Relaxed structures from a DFT study of interstitial Ag in YOF (R-3m)

They can include metastable forms and reference structures, such as a clean host or a free molecule. Learned potentials proposed many of the starting structures, and made any amorphous part.

A periodic cell (AgF22O22Y22, charge +1), relaxed in DD-RSH-CAM with forces of up to 0.19 eV/Å left:
67
Lattice="7.5924 -6.5752 0 -7.5924 -2.1917 6.2998 -1.8981 -7.6711 -6.2998" pbc="T T T"
F -0.002 -8.659 -5.621
Y 3.786 -13.142 -4.544
Y -2.004 -9.801 -4.49
Y 1.995 -9.808 -4.487
O -0.005 -10.956 -4.084
O 3.806 -10.948 -3.985
O -1.922 -7.663 -3.984
O 1.915 -7.665 -3.98
O -0.002 -13.13 -2.29
O -1.896 -9.867 -2.289
O 1.885 -9.872 -2.288
O 5.681 -9.877 -2.316
O -5.701 -9.845 -2.308
O -3.809 -6.574 -2.294
O -0.02 -6.586 -2.323
Y 5.701 -7.682 -1.759
Y -0.103 -4.444 -1.818
Y -3.807 -10.964 -1.733
Y -0.007 -10.957 -1.732
Y 3.79 -10.968 -1.726
Y -5.682 -7.662 -1.725
Y -1.909 -7.67 -1.73
Y 1.896 -7.668 -1.734
F -1.916 -12.056 -0.695
F 1.899 -12.054 -0.667
F -5.603 -12.003 -0.677
F -3.797 -8.778 -0.692
F -0.001 -8.755 -0.697
F 3.794 -8.766 -0.701
F -7.6 -8.735 -0.728
F 1.899 -5.595 -0.677
F -1.924 -5.499 -0.728
F -0.094 -2.135 -0.675
Ag 1.895 -3.291 -0.001
F -1.901 -14.252 0.697
F -0.004 -10.962 0.665
F -3.777 -10.946 0.725
F -5.698 -7.687 0.693
F -1.901 -7.665 0.691
F 1.9 -7.712 0.727
F 5.658 -7.655 0.729
F -3.782 -4.385 0.692
F -0.101 -4.433 0.67
F 3.891 -4.437 0.67
Y -1.897 -12.05 1.723
Y -7.594 -8.775 1.73
Y -3.789 -8.771 1.727
Y -0.016 -8.779 1.722
Y 3.795 -8.772 1.732
Y -5.691 -5.486 1.73
Y -1.893 -5.478 1.73
Y 1.896 -5.596 1.814
O -1.89 -9.869 2.291
O 1.896 -9.889 2.288
O -7.585 -6.57 2.283
O -3.802 -6.575 2.286
O 0.001 -6.594 2.304
O 3.785 -6.587 2.322
O -1.916 -3.281 2.321
O -3.775 -8.779 3.981
O 0.007 -8.757 3.972
O -1.885 -5.49 3.978
O -5.696 -5.491 4.083
Y -3.694 -6.642 4.486
Y -5.697 -3.176 4.483
Y -0.004 -6.575 4.565
F -1.866 -7.694 5.569

A periodic cell (AgF22O22Y22, net moment 1 μB), relaxed in DD-RSH-CAM:
67
Lattice="7.5924 -6.5752 0 -7.5924 -2.1917 6.2998 -1.8981 -7.6711 -6.2998" pbc="T T T"
F -0.004 -8.596 -5.592
Y 3.793 -13.156 -4.537
Y -1.966 -9.823 -4.492
Y 1.962 -9.831 -4.491
O 3.806 -10.952 -3.98
O -1.916 -7.67 -3.973
O 1.913 -7.67 -3.98
O -0.004 -10.951 -3.9
O -0.008 -13.152 -2.269
O 1.914 -9.867 -2.266
O 5.68 -9.873 -2.323
O -5.7 -9.847 -2.31
O -1.91 -9.849 -2.262
O -3.812 -6.58 -2.293
O -0.019 -6.581 -2.324
Y 5.693 -7.67 -1.766
Y -0.068 -4.42 -1.812
Y -3.799 -10.959 -1.738
Y -0.005 -10.958 -1.709
Y 3.801 -10.965 -1.73
Y -5.699 -7.672 -1.727
Y -1.907 -7.664 -1.728
Y 1.901 -7.676 -1.741
F -1.918 -12.061 -0.686
F 1.899 -12.06 -0.687
F -5.541 -11.975 -0.704
F -3.809 -8.771 -0.683
F 0.011 -8.753 -0.694
F 3.81 -8.752 -0.695
F -7.604 -8.739 -0.733
F 1.896 -5.656 -0.709
F -1.93 -5.5 -0.74
F -0.158 -2.1 -0.703
Ag 1.896 -3.291 -0.001
F -1.917 -14.266 0.691
F -0.005 -10.957 0.684
F -3.768 -10.942 0.736
F -5.71 -7.689 0.691
F -1.889 -7.671 0.68
F 1.906 -7.704 0.731
F -0.158 -4.466 0.701
F 3.952 -4.48 0.699
F -3.781 -4.381 0.683
F 5.654 -7.641 0.75
Y -1.907 -12.053 1.728
Y -7.601 -8.767 1.738
Y -3.791 -8.778 1.725
Y 0 -8.77 1.724
Y 3.795 -8.762 1.736
Y -5.694 -5.484 1.706
Y -1.9 -5.483 1.736
Y 1.893 -5.556 1.809
O -1.887 -9.862 2.29
O 1.902 -9.866 2.267
O -7.613 -6.575 2.262
O -3.788 -6.593 2.259
O 0.001 -6.594 2.308
O 3.779 -6.584 2.333
O -1.913 -3.276 2.325
O -5.696 -5.492 3.897
O -3.783 -8.772 3.97
O 0.013 -8.763 3.963
O -1.887 -5.495 3.972
Y -3.733 -6.619 4.489
Y -5.694 -3.216 4.488
Y -0.003 -6.585 4.561
F -1.862 -7.707 5.547

A periodic cell (AgF22O22Y22, charge -1), relaxed in DD-RSH-CAM with forces of up to 0.14 eV/Å left:
67
Lattice="7.5924 -6.5752 0 -7.5924 -2.1917 6.2998 -1.8981 -7.6711 -6.2998" pbc="T T T"
F -0.017 -8.748 -5.596
F 1.976 -11.862 -5.49
Y 3.785 -13.116 -4.601
Y -1.976 -9.845 -4.582
Y 1.879 -9.794 -4.563
O -1.961 -7.658 -4.092
O 1.954 -14.269 -3.951
O -0.064 -10.94 -4.034
O 3.812 -10.897 -4.017
O -0.081 -6.554 -2.494
O 5.646 -9.778 -2.38
O -3.838 -6.549 -2.379
O -1.926 -9.829 -2.329
O 1.868 -9.824 -2.339
O 0.057 -13.094 -2.242
O -5.729 -9.814 -2.244
Y -1.924 -7.631 -1.85
Y -0.077 -4.216 -1.866
Y -0.023 -10.883 -1.755
Y 3.785 -10.923 -1.788
Y 2.002 -7.617 -1.786
Y 5.683 -7.62 -1.788
Y -3.829 -10.93 -1.708
Y -5.67 -7.637 -1.718
F 0.039 -2.025 -0.857
F 3.806 -8.753 -0.813
F -0.051 -8.731 -0.783
F -2.104 -5.531 -0.834
F -5.722 -12.014 -0.697
F -1.903 -11.992 -0.709
F 1.963 -11.998 -0.677
F -7.626 -8.75 -0.703
F -3.775 -8.711 -0.726
F 3.142 -6.121 -0.263
Ag 0.32 -6.155 -0.046
F -0.815 -3.832 0.417
F 0.042 -10.88 0.626
F -1.921 -14.199 0.661
F -3.808 -10.913 0.669
F 5.661 -7.706 0.659
F -5.686 -7.644 0.655
F -1.883 -7.625 0.701
F -3.792 -4.293 0.713
F 1.916 -8.024 0.774
Y -1.919 -12.003 1.68
Y -7.606 -8.735 1.679
Y -3.762 -8.712 1.661
Y -5.678 -5.459 1.729
Y 0.02 -8.764 1.764
Y 3.785 -8.762 1.779
Y -1.948 -5.387 1.779
Y 2.113 -5.418 1.805
O -5.675 -9.812 2.243
O -1.861 -9.845 2.224
O -7.609 -6.491 2.192
O -3.793 -6.516 2.268
O 1.894 -9.94 2.396
O 0.012 -6.498 2.356
O -1.982 -3.245 2.448
O -3.73 -8.746 3.801
O -0.005 -8.697 3.961
O -5.682 -5.561 4.033
O -1.925 -5.469 4.041
Y 0.013 -6.532 4.541
Y -3.789 -6.623 4.586
Y -5.692 -3.276 4.574
F -1.87 -7.659 5.593

A periodic cell (AgF22O22Y22, charge +5), relaxed in HSE06 with forces of up to 0.12 eV/Å left:
67
Lattice="7.5924 -6.5752 0 -7.5924 -2.1917 6.2998 -1.8981 -7.6711 -6.2998" pbc="T T T"
F 0.096 -8.784 -5.607
Y 1.954 -9.896 -4.56
Y -1.721 -9.806 -4.627
Y 3.991 -13.052 -4.536
O -1.823 -7.664 -4.07
O 0.032 -10.982 -4.033
O 3.852 -10.959 -4.015
O 1.997 -7.686 -3.979
O 0.09 -13.224 -2.362
O -1.932 -9.877 -2.395
O -3.836 -6.63 -2.378
O 1.902 -9.93 -2.327
O 5.738 -9.908 -2.299
O -5.621 -9.763 -2.342
O 0.016 -6.611 -2.33
O 3.808 -6.56 -2
Y 0.009 -10.999 -1.759
Y 3.8 -10.981 -1.774
Y 1.751 -7.812 -1.804
Y 5.899 -7.804 -1.8
Y -1.867 -7.703 -1.827
Y 0.029 -4.425 -1.787
Y -5.66 -7.645 -1.623
Y -3.728 -10.773 -1.517
F -1.943 -12.139 -0.805
F -0.013 -8.847 -0.764
F -1.899 -5.573 -0.804
F 1.913 -12.064 -0.685
F -5.608 -12.038 -0.711
F -7.555 -8.789 -0.705
F 0.102 -2.21 -0.704
F -3.766 -8.712 -0.632
F 3.791 -8.737 -0.648
F 1.874 -5.429 -0.626
Ag 3.826 -6.586 -0.028
F -1.837 -7.809 0.608
F -3.713 -4.427 0.645
F 3.872 -4.438 0.586
F -1.827 -14.239 0.665
F -3.727 -10.965 0.72
F -0.037 -10.986 0.667
F -5.672 -7.701 0.669
F 1.865 -7.703 0.661
F -0.141 -4.345 0.739
F -1.87 -1.408 0.792
Y -1.898 -5.746 1.44
Y -1.846 -12.078 1.734
Y -7.516 -8.764 1.719
Y -3.769 -8.825 1.688
Y 0.02 -8.829 1.725
Y -5.721 -5.528 1.69
Y 1.703 -5.423 1.767
Y -3.82 -2.437 1.816
O 3.816 -6.614 1.929
O 1.92 -9.925 2.284
O -3.761 -6.695 2.284
O -7.559 -6.596 2.285
O -0.068 -6.62 2.331
O -1.907 -9.855 2.353
O -2.067 -3.896 2.686
O -2.027 -5.027 3.625
O 0.089 -8.815 3.989
O -5.672 -5.473 3.962
Y -3.829 -6.372 4.44
Y 0.164 -6.667 4.571
Y -5.646 -3.293 4.567
F -1.833 -7.521 5.481

A periodic cell (AgF22O22Y22, net moment 1 μB), relaxed in HSE06:
67
Lattice="7.5924 -6.5752 0 -7.5924 -2.1917 6.2998 -1.8981 -7.6711 -6.2998" pbc="T T T"
F -0.011 -8.781 -5.607
Y 3.792 -13.144 -4.568
Y -1.901 -9.853 -4.556
Y 1.906 -9.869 -4.572
O 0.017 -10.953 -3.98
O 3.811 -10.953 -4.009
O -1.912 -7.663 -4.032
O 1.906 -7.684 -4.036
O 0.003 -6.582 -2.4
O 0.019 -13.155 -2.265
O -5.704 -9.864 -2.288
O -1.911 -9.864 -2.316
O 1.912 -9.864 -2.325
O 5.71 -9.855 -2.33
O -3.806 -6.58 -2.318
Y 3.795 -10.951 -1.765
Y -1.958 -7.7 -1.801
Y 1.961 -7.709 -1.8
Y 0.005 -4.311 -1.802
Y 0.007 -10.964 -1.74
Y -3.8 -10.949 -1.725
Y -5.685 -7.673 -1.728
Y 5.696 -7.675 -1.736
F -5.702 -12.054 -0.68
F -1.883 -12.037 -0.689
F 1.916 -12.036 -0.691
F 0.004 -8.939 -0.707
F -7.587 -8.769 -0.684
F -3.824 -8.784 -0.732
F 3.837 -8.797 -0.745
F -2.054 -5.382 -0.698
F 2.057 -5.396 -0.701
F -0.007 -2.158 -0.728
Ag 0.002 -6.572 0.001
F -1.899 -14.24 0.687
F -3.784 -10.955 0.683
F 0.012 -10.988 0.73
F -2.052 -7.751 0.704
F 2.057 -7.764 0.702
F -5.675 -7.664 0.685
F 5.681 -7.685 0.694
F 3.829 -4.363 0.735
F -3.833 -4.348 0.748
F 0.003 -4.205 0.709
Y -1.893 -12.054 1.728
Y -7.588 -8.767 1.707
Y -3.798 -8.769 1.741
Y -5.691 -5.47 1.739
Y 0 -8.834 1.805
Y 3.802 -8.77 1.768
Y -1.957 -5.438 1.803
Y 1.963 -5.446 1.804
O -1.894 -9.877 2.308
O 1.886 -9.867 2.333
O -7.584 -6.575 2.27
O -3.806 -6.561 2.324
O 3.81 -6.566 2.32
O -1.907 -3.283 2.328
O 0.001 -6.563 2.403
O -3.782 -8.777 3.978
O -0.004 -8.762 4.032
O -5.694 -5.461 3.994
O -1.902 -5.461 4.039
Y -3.79 -6.569 4.561
Y 0 -6.571 4.596
Y -5.694 -3.284 4.574
F -1.913 -7.674 5.618

A periodic cell (AgF22O22Y22, charge +5), relaxed in DD-RSH-CAM with forces of up to 0.35 eV/Å left:
67
Lattice="7.5924 -6.5752 0 -7.5924 -2.1917 6.2998 -1.8981 -7.6711 -6.2998" pbc="T T T"
F 0.104 -8.783 -5.606
Y 4.013 -13.1 -4.553
Y -1.684 -9.8 -4.641
Y 1.967 -9.859 -4.541
O -1.796 -7.665 -4.061
O 0.079 -10.994 -4.044
O 3.833 -10.992 -4.045
O 1.995 -7.678 -3.971
O 0.097 -13.232 -2.356
O -1.932 -9.889 -2.417
O -3.828 -6.651 -2.39
O 1.94 -9.908 -2.301
O 5.699 -9.891 -2.284
O -5.619 -9.772 -2.316
O 0.006 -6.6 -2.339
O 3.787 -6.513 -1.976
Y 0.022 -11.004 -1.768
Y 3.804 -11.033 -1.797
Y 1.727 -7.78 -1.788
Y 5.916 -7.775 -1.793
Y -1.86 -7.712 -1.826
Y 0.017 -4.415 -1.782
Y -5.657 -7.656 -1.613
Y -3.723 -10.784 -1.523
F -1.946 -12.146 -0.82
F -0.031 -8.86 -0.805
F -1.895 -5.584 -0.804
F -5.599 -12.069 -0.675
F 1.92 -12.079 -0.688
F -7.549 -8.794 -0.694
F 0.107 -2.218 -0.717
F -3.76 -8.724 -0.616
F 1.771 -5.451 -0.597
F 3.802 -8.567 -0.513
Ag 3.797 -6.574 -0.034
F 3.884 -4.581 0.448
F -1.825 -7.802 0.607
F -3.702 -4.384 0.596
F -1.814 -14.239 0.683
F -3.719 -10.953 0.72
F -0.041 -10.985 0.666
F -5.68 -7.698 0.661
F 1.765 -7.7 0.666
F -0.153 -4.331 0.782
F -1.793 -1.348 0.814
Y -1.907 -5.734 1.436
Y -1.855 -12.075 1.743
Y -3.762 -8.819 1.691
Y 0.023 -8.829 1.728
Y -7.515 -8.749 1.725
Y -5.727 -5.518 1.685
Y 1.672 -5.446 1.77
Y -3.814 -2.434 1.83
O 3.791 -6.644 1.885
O -3.767 -6.683 2.246
O 1.936 -9.931 2.284
O -7.564 -6.578 2.297
O -1.905 -9.851 2.362
O -0.095 -6.614 2.364
O -2.122 -3.899 2.683
O -2.09 -4.998 3.607
O 0.119 -8.831 3.982
O -5.663 -5.485 3.959
Y -3.816 -6.367 4.408
Y 0.188 -6.686 4.594
Y -5.63 -3.309 4.569
F -1.756 -7.565 5.463

A periodic cell (AgF22O22Y22, charge +5), relaxed in DD-RSH-CAM:
67
Lattice="7.5924 -6.5752 0 -7.5924 -2.1917 6.2998 -1.8981 -7.6711 -6.2998" pbc="T T T"
F 0.088 -8.782 -5.605
Y 1.951 -9.901 -4.562
Y -1.716 -9.793 -4.635
Y 3.993 -13.025 -4.522
O -1.825 -7.65 -4.067
O 0.023 -10.979 -4.03
O 3.864 -10.941 -4.004
O 2.004 -7.687 -3.979
O 0.088 -13.22 -2.358
O -1.943 -9.867 -2.404
O -3.83 -6.624 -2.368
O 1.9 -9.942 -2.331
O 5.755 -9.909 -2.31
O -5.629 -9.754 -2.348
O 0.027 -6.615 -2.328
O 3.797 -6.56 -2.103
Y 0.002 -10.997 -1.762
Y 3.812 -10.977 -1.766
Y 1.756 -7.829 -1.796
Y 5.909 -7.813 -1.817
Y -1.863 -7.694 -1.826
Y 0.031 -4.428 -1.783
Y -5.663 -7.633 -1.594
Y -3.736 -10.778 -1.536
F -1.949 -12.138 -0.824
F -0.005 -8.847 -0.771
F -1.885 -5.574 -0.789
F 1.912 -12.071 -0.671
F -5.618 -12.035 -0.717
F -7.557 -8.786 -0.7
F 3.796 -8.758 -0.697
F 0.085 -2.194 -0.7
F -3.769 -8.719 -0.639
F 1.903 -5.421 -0.637
Ag 3.863 -6.594 -0.028
F -1.837 -7.804 0.602
F -3.713 -4.434 0.648
F 3.893 -4.414 0.634
F -1.837 -14.238 0.663
F -3.723 -10.962 0.694
F -0.035 -10.991 0.668
F -5.668 -7.707 0.664
F 1.88 -7.689 0.68
F -0.136 -4.351 0.756
F -1.894 -1.423 0.85
Y -1.907 -5.75 1.449
Y -3.764 -8.836 1.638
Y -1.836 -12.08 1.726
Y -7.513 -8.769 1.725
Y 0.026 -8.828 1.716
Y -5.717 -5.531 1.696
Y 1.698 -5.415 1.759
Y -3.83 -2.444 1.805
O 3.804 -6.61 2.062
O -1.901 -9.861 2.341
O 1.919 -9.93 2.281
O -3.765 -6.717 2.291
O -7.547 -6.606 2.284
O -0.07 -6.619 2.335
O -2.107 -3.913 2.689
O -2.066 -5.024 3.622
O 0.097 -8.816 3.982
O -5.674 -5.468 3.964
Y -3.84 -6.371 4.459
Y 0.171 -6.669 4.576
Y -5.642 -3.291 4.567
F -1.851 -7.525 5.44

A periodic cell (AgF22O22Y22, charge +3), relaxed in DD-RSH-CAM with forces of up to 0.13 eV/Å left:
67
Lattice="7.5924 -6.5752 0 -7.5924 -2.1917 6.2998 -1.8981 -7.6711 -6.2998" pbc="T T T"
F -0.04 -8.767 -5.654
F 1.992 -11.987 -5.545
Y 1.755 -9.808 -4.759
Y 3.777 -13.206 -4.561
Y -1.903 -9.88 -4.53
O 0.047 -10.912 -3.955
O 3.844 -10.592 -3.959
O -1.912 -7.686 -3.987
Ag 3.797 -8.767 -3.151
O 2.185 -9.624 -2.352
O -3.803 -6.503 -2.356
O -0.019 -13.139 -2.309
O -1.91 -9.888 -2.286
O -5.698 -9.845 -2.278
O 3.751 -6.942 -2.343
O -0.056 -6.539 -2.269
O 5.786 -9.939 -2.187
Y -3.807 -10.947 -1.764
Y -5.725 -7.656 -1.779
Y -1.918 -7.686 -1.768
Y -0.056 -10.988 -1.737
Y 0.045 -4.371 -1.723
Y 1.715 -7.555 -1.626
Y 3.905 -11.063 -1.525
Y 5.839 -7.726 -1.544
F 1.87 -11.894 -0.755
F 0.035 -8.824 -0.759
F -3.798 -8.648 -0.763
F -1.835 -12.078 -0.678
F -7.654 -8.74 -0.696
F 2.024 -5.468 -0.719
F -1.919 -5.594 -0.587
F 0.043 -2.191 -0.649
F 3.935 -8.859 -0.5
F -3.933 -10.867 0.497
F -5.671 -7.557 0.584
F -2.022 -14.258 0.716
F 1.838 -7.647 0.674
F 5.765 -7.624 0.743
F 0.064 -4.41 0.693
F -0.032 -10.901 0.755
F -1.867 -7.831 0.752
F -3.792 -4.502 0.76
Y -3.903 -8.662 1.522
Y -1.712 -12.17 1.622
Y -7.634 -8.779 1.719
Y 0.059 -8.738 1.733
Y 3.809 -8.778 1.76
Y -5.671 -5.464 1.764
Y -1.864 -5.494 1.775
Y 1.91 -5.465 1.763
O -5.784 -9.786 2.184
O -2.183 -10.102 2.349
O 1.912 -9.838 2.282
O -7.534 -6.611 2.266
O 0.021 -6.586 2.306
O 3.792 -6.581 2.274
O -1.892 -3.305 2.275
O -3.786 -6.647 2.353
O -0.045 -8.813 3.951
O -5.678 -5.464 3.983
O -1.892 -5.473 4.022
Y -0.01 -6.589 4.534
Y -5.687 -3.271 4.526
Y -3.774 -6.519 4.558
F -1.989 -7.738 5.541
F -3.865 -4.43 5.553

A periodic cell (AgF22O22Y22, charge +4, atomic moments summing to 0.9 μB), relaxed in r2SCAN with forces of up to 0.40 eV/Å left:
67
Lattice="7.5924 -6.5752 0 -7.5924 -2.1917 6.2998 -1.8981 -7.6711 -6.2998" pbc="T T T"
F 0.075 -8.798 -5.619
Y 1.936 -9.891 -4.567
Y -1.744 -9.848 -4.615
Y 3.948 -13.058 -4.525
O -1.854 -7.692 -4.083
O 0.025 -10.986 -4.017
O 3.839 -10.954 -4.024
O 1.965 -7.689 -3.995
O -1.932 -9.881 -2.366
O -3.803 -6.615 -2.352
O 0.078 -13.191 -2.339
O 1.898 -9.923 -2.324
O 5.734 -9.927 -2.311
O -5.631 -9.8 -2.314
O 0.013 -6.614 -2.342
O 3.846 -6.566 -2.123
Y 3.8 -10.979 -1.764
Y 1.791 -7.781 -1.791
Y 5.855 -7.825 -1.815
Y -1.861 -7.701 -1.818
Y 0.03 -4.424 -1.784
Y 0.01 -10.986 -1.744
Y -5.655 -7.646 -1.681
Y -3.747 -10.768 -1.493
F -1.954 -12.132 -0.76
F -1.885 -5.563 -0.805
F 1.929 -12.062 -0.688
F -5.607 -12.04 -0.707
F -7.554 -8.788 -0.713
F -0.007 -8.829 -0.746
F 3.782 -8.817 -0.7
F 1.841 -5.468 -0.662
F 0.089 -2.222 -0.708
F -3.767 -8.692 -0.619
Ag 3.885 -6.589 -0.029
F -0.014 -10.998 0.649
F -1.838 -7.815 0.612
F 3.794 -4.368 0.633
F -1.819 -14.264 0.672
F -3.742 -10.957 0.742
F -5.672 -7.703 0.652
F 1.866 -7.748 0.686
F -3.708 -4.42 0.65
F -0.108 -4.363 0.714
F -1.867 -1.521 0.799
Y -1.882 -5.731 1.432
Y -1.841 -12.098 1.713
Y -7.532 -8.776 1.701
Y 0.021 -8.837 1.722
Y -5.702 -5.528 1.68
Y -3.77 -8.819 1.752
Y 1.775 -5.442 1.754
Y -3.842 -2.386 1.808
O 3.837 -6.611 2.059
O -1.882 -9.891 2.318
O 1.904 -9.932 2.299
O -3.753 -6.656 2.261
O -7.547 -6.602 2.273
O -0.047 -6.623 2.319
O -2.022 -3.849 2.659
O -1.996 -5.005 3.615
O 0.053 -8.803 4.016
O -5.675 -5.482 3.968
Y -3.819 -6.41 4.447
Y 0.157 -6.642 4.567
Y -5.66 -3.305 4.578
F -1.85 -7.288 5.447

A periodic cell (AgF22O22Y22, net moment 1 μB), relaxed in DD-RSH-CAM:
67
Lattice="7.5924 -6.5752 0 -7.5924 -2.1917 6.2998 -1.8981 -7.6711 -6.2998" pbc="T T T"
F -0.011 -8.781 -5.605
Y 3.792 -13.144 -4.569
Y -1.901 -9.858 -4.558
Y 1.907 -9.87 -4.572
O 0.019 -10.953 -3.976
O 3.812 -10.954 -4.007
O -1.914 -7.666 -4.034
O 1.91 -7.685 -4.038
O 0.004 -6.583 -2.4
O 0.02 -13.151 -2.263
O -5.705 -9.863 -2.29
O -1.913 -9.864 -2.32
O 1.916 -9.864 -2.327
O 5.712 -9.854 -2.333
O -3.806 -6.582 -2.32
Y 3.799 -10.953 -1.763
Y -1.962 -7.703 -1.808
Y 1.966 -7.711 -1.807
Y 0.005 -4.307 -1.809
Y 0.008 -10.959 -1.738
Y -3.801 -10.948 -1.725
Y -5.685 -7.673 -1.728
Y 5.696 -7.676 -1.736
F -5.703 -12.055 -0.68
F -1.883 -12.037 -0.691
F 1.917 -12.035 -0.691
F 0.005 -8.938 -0.707
F -7.587 -8.769 -0.683
F -3.824 -8.783 -0.736
F 3.837 -8.797 -0.75
F -2.054 -5.383 -0.699
F 2.056 -5.397 -0.701
F -0.008 -2.159 -0.731
Ag 0.002 -6.572 0.001
F -1.899 -14.241 0.687
F -3.783 -10.955 0.683
F 0.012 -10.986 0.733
F -2.051 -7.751 0.704
F 2.056 -7.763 0.703
F -5.674 -7.664 0.686
F 5.68 -7.686 0.695
F 3.828 -4.363 0.74
F 0.002 -4.207 0.71
F -3.833 -4.348 0.753
Y -1.893 -12.054 1.727
Y -7.588 -8.767 1.709
Y -3.794 -8.766 1.738
Y -5.691 -5.469 1.738
Y 0 -8.839 1.812
Y 3.798 -8.768 1.766
Y -1.962 -5.436 1.811
Y 1.966 -5.443 1.812
O -1.892 -9.878 2.31
O 1.885 -9.867 2.337
O -7.584 -6.574 2.269
O -3.807 -6.559 2.327
O 3.81 -6.565 2.322
O -1.911 -3.282 2.33
O 0.001 -6.562 2.403
O -3.781 -8.778 3.974
O -0.004 -8.764 4.033
O -5.696 -5.46 3.992
O -1.906 -5.461 4.041
Y -3.794 -6.572 4.564
Y -0.001 -6.571 4.594
Y -5.695 -3.284 4.575
F -1.913 -7.674 5.617
